DFT results

According to PBE, hcp ruthenium in No. 194 has a density of states within about 0.4 eV of the Fermi level of 0.817 states/eV per atom.
At the PBE level, a 2D slab of As2SSe2 (remark: doubtful) shows an ionization potential of 5.15 eV.
According to PBEsol, CoAgSn2 (100) in No. 31 (7.8 Å thick film) has a mean distance to the nearest neighbour of 2.564 Å, a distance between the film's outermost nuclei of 5.766 Å and a shortest distance between two atoms of 2.492 Å.
According to PBE, LaPd2Ge2 (100) in No. 139 (4.3 Å thick film) (remark: doubtful: it includes the strain energy of another functional's geometry) has a surface energy of 1.17 J/m².
According to PBE, ordered Mg0.2Cd0.8Te (100) in No. 44 (9.3 Å thick film) has an ionization potential of 5.42 eV.
According to MACE-MPA-0 (machine-learned potential), ZrSi2-type hafnium disilicide (100) (7.3 Å thick film) has a surface energy of 2.09 J/m².
At the MACE-MPA-0 (machine-learned potential) level, Pb2ZrNbO6 in No. 225 shows a volume of 14.3 Å³ per atom.
At the MACE-MPA-0 (machine-learned potential) level, SnPbSi6 (11-20) in No. 160 (12.3 Å thick film) shows a surface energy of 0.63 J/m².
According to LDA, ordered GaP0.4As0.4Sb0.2 (010) in No. 8 (4.0 Å thick film) has an electron affinity of 3.84 eV.
According to PBE, Ta2VC3 in P-3m1 has a lowest optical phonon at the zone centre (negative if imaginary) of 99.45 cm⁻¹.
At the LDA level, Ca2ZnSn in No. 38 (remark: doubtful: it relaxed to a cell whose proportions differ from the given one's by over 8%) shows a bulk modulus of 41 GPa.
At the PBE level, a neutral S-on-Sn antisite defect (S(Sn)) in TiSnS4 in No. 10 (24-atom cell, chemical potentials of the pure elements) (remark: doubtful: it includes the strain energy of another functional's geometry) shows a formation energy of 1.71 eV.
At the r²SCAN+rVV10 level, litharge-type tin monoxide shows a volume of 17.1 Å³ per atom. Measurements on SnO (P4/nmm) find a volume of 17.48 Å³/atom (diffraction).
At the r²SCANh level, a Co dopant on an Ag site (Co(Ag)) (next to 3 F and 2 N) in Ag2Nb2N3F3 in No. 5 (12.5% Co doping) (remark: doubtful) shows a theoretical widest gap near the Fermi level of 0.837 eV.
At the PBE level, lanthanum monosilicide (100) in No. 63 (9.2 Å thick film) shows a density of states within about 0.2 eV of the Fermi level of 0.894 states/eV per atom.
According to PBE, a Fe dopant on a B site (Fe(B)) in wurtzite boron phosphide in No. 186 (substitution level 1/18) has a substitution energy of 2.70 eV.